First-principles data

| crystal | symmetry | case | theory | remark | result | observed |
|---|---|---|---|---|---|---|
| rhombohedral SrZrPt2Bi2 | R3m, #160 | +2.25% (0001) biaxial strain | RPBE | doubtful | DOS near EF (about ±0.2 eV) 0.084 states/eV per atom | - |
| trigonal Au2AgIn | P3m1, #156 | - | DFT (PBEsol) | - | DOS near EF (about ±0.2 eV) 0.243 states/eV per atom; avg. Fermi velocity vF 10.43 10⁵ m/s; unscreened plasma energy averaged over polarisation directions 6.882 eV; in-plane Drude plasma frequency 6.771 eV; Drude plasma frequency for light polarized along c 7.098 eV; ρ × λ (directional average) 11.95 10⁻¹⁶ Ω m² | - |
| orthorhombic ordered Zr0.5Ti0.5Si | Pmc2_1, #26 | -2.4% (001) biaxial strain | DFT (PBEsol) | - | DOS near EF (about ±0.2 eV) 0.301 states/eV per atom; E(ε) − E(0) 17.06 meV/atom; average in-plane normal stress (+ tensile, − compressive) -7.100 GPa | - |
| fcc Co | - | - | DFT (PBE) | - | DOS near EF (about ±0.2 eV) 1.125 states/eV per atom; avg. Fermi velocity vF 3.832 10⁵ m/s; spin polarization P close to the Fermi level -73.50 %; max. atomic spin moment ms 1.685 μB | Co (cubic close-packed (fcc), nanocrystalline, Fm-3m): ordered moment = 1.8 μB (film, 21.6 nm, for Co, 300 K, SQUID magnetometry) |
| orthorhombic AuCuSnBi | Pmm2, #25 | - | DFT (PBEsol) | - | DOS near EF (about ±0.2 eV) 0.412 states/eV per atom | - |
| tetragonal CoPdPt2Ge2Si2 | I4mm, #107 | +0.5% (001) biaxial strain | LAK | - | DOS near EF (about ±0.2 eV) 0.187 states/eV per atom | - |
| rhombohedral ErTaP2Cl2 | R-3m, #166 | pressurized to 6 GPa | DFT (PBE) | - | DOS near EF (about ±0.2 eV) 1.389 states/eV per atom; spin polarization P close to the Fermi level -53.60 %; max. atomic spin moment ms 2.503 μB | - |
| face-centered cubic Ru | - | - | DFT (r2SCAN) | - | DOS near EF (about ±0.2 eV) 1.004 states/eV per atom; avg. Fermi velocity vF 7.213 10⁵ m/s | - |
| cubic Co3Fe | Pm-3m, #221 | - | DFT (PBEsol) | - | DOS near EF (about ±0.2 eV) 1.116 states/eV per atom; spin polarization P close to the Fermi level -53.71 %; G_VRH 97.70 GPa; VRH Young's modulus 255.5 GPa; elastic stiffness constant C11 290.9 GPa; elastic stiffness constant C12 186.7 GPa | - |
| orthorhombic Ti2MoCN2 | Imm2, #44 | - | DFT (LDA) | - | DOS near EF (about ±0.2 eV) 0.413 states/eV per atom | - |
| ZrV2N3 | I4/mmm | on the lattice of ZrTi2N3 | DFT (LDA) | - | DOS near EF (about ±0.2 eV) 0.688 states/eV per atom | - |
| KNi2Se2 | I4/mmm | - | PW91 | - | DOS near EF (about ±0.2 eV) 1.117 states/eV per atom | - |
| orthorhombic Ta3ZrC4 | Cmmm, #65 | - | DFT (r2SCAN) | - | DOS near EF (about ±0.2 eV) 0.291 states/eV per atom | - |
| D022 TiAl3 | - | - | WC | - | DOS near EF (about ±0.2 eV) 0.447 states/eV per atom; avg. Fermi velocity vF 4.534 10⁵ m/s | - |
| Al2AsSb | P4/mmm | at 4 GPa | DFT (LDA) | - | DOS near EF (about ±0.2 eV) 0.502 states/eV per atom | - |
| trigonal TiCoNiSi6 | P3m1, #156 | ε_[1-100] = -2%, uniaxial | DFT (PBE) | doubtful: the average over energy may be far from the value at the Fermi level itself, and can even change the other way | DOS near EF (about ±0.2 eV) 0.247 states/eV per atom | - |
| NiSe | - | sheet, +4% biaxial strain in its plane | DFT (PBE) | - | DOS near EF (about ±0.2 eV) 1.157 states/eV per atom; E(ε) − E(0) 12.97 meV/atom; avg. in-plane σ2D (tension > 0) 1.448 N/m | - |
| tetragonal AgCuSn | I4/mmm, #139 | - | DFT (PBE) | - | DOS near EF (about ±0.2 eV) 0.319 states/eV per atom | - |
| Zr2Sn2Te3Se5 | - | free-standing 2D crystal, using the Zr2Ti2Te3Se5 cell parameters | PW91 | - | DOS near EF (about ±0.2 eV) 0.214 states/eV per atom | - |
| monoclinic Fe2Pt3Ni | P2/m, #10 | +4.5% shear deformation between [001] and [010] | DFT (PBE) | - | DOS near EF (about ±0.2 eV) 0.960 states/eV per atom; spin polarization P close to the Fermi level -54.80 %; max. atomic spin moment ms 2.998 μB; E(ε) − E(0) 6.207 meV/atom; shearing stress 3.177 GPa | - |
| CaTl2Si2 | P4mm | -0.5% biaxial strain in the (110) plane | r2SCAN+D3(BJ) | doubtful | DOS near EF (about ±0.2 eV) 0.213 states/eV per atom | - |
| hexagonal TaSb | P6_3/mmc, #194 | - | r2SCAN+rVV10 | - | DOS near EF (about ±0.2 eV) 1.345 states/eV per atom | - |
| GaAl3Sb4 | Pmm2 | at 2 GPa | DFT (LDA) | doubtful | DOS near EF (about ±0.2 eV) 0.548 states/eV per atom | - |
| monoclinic HfTi2IrSi4 | Pm, #6 | +3% equibiaxial strain in (001), other strain components zero | DFT (PBEsol) | - | DOS near EF (about ±0.2 eV) 0.524 states/eV per atom; average in-plane normal stress (+ tensile, − compressive) 10.24 GPa | - |
| monoclinic Ni3Bi4 | C2/m, #12 | +2% (001) biaxial strain | DFT (LDA) | - | DOS near EF (about ±0.2 eV) 0.540 states/eV per atom | - |
| tetragonal Sr2TiRuO6 | P4/mmm, #123 | - | DFT (PBE) | - | DOS near EF (about ±0.2 eV) 0.334 states/eV per atom | - |
| rhombohedral NbSe2 | R-3m, #166 | using the NbS2 cell parameters | PBE+D3(BJ) | - | DOS near EF (about ±0.2 eV) 0.558 states/eV per atom; avg. Fermi velocity vF 5.269 10⁵ m/s | - |
| monoclinic TaW3Mo2 | Cm, #8 | ε_[010] = -3%, uniaxial | rSCAN | - | DOS near EF (about ±0.2 eV) 0.403 states/eV per atom | - |
| PtCu5 | Cmmm | +1% uniaxial strain along [001] | DFT (LDA) | - | DOS near EF (about ±0.2 eV) 0.313 states/eV per atom | - |
| hexagonal LiIr | P-6m2, #187 | +6.75% shear deformation between [0001] and [11-20] | DFT (PBE) | - | DOS near EF (about ±0.2 eV) 0.669 states/eV per atom; E(ε) − E(0) 4.846 meV/atom; shearing stress 1.650 GPa | - |
| Ba3Zr3In2N2 | P-4m2 | - | DFT (PBEsol) | doubtful | DOS near EF (about ±0.2 eV) 0.732 states/eV per atom | - |
| MoN | P63/mmc | -2.4% biaxial strain in the (0001) plane | DFT (r2SCAN) | - | DOS near EF (about ±0.2 eV) 0.329 states/eV per atom; E(ε) − E(0) 27.79 meV/atom; average in-plane normal stress (+ tensile, − compressive) -19.49 GPa | - |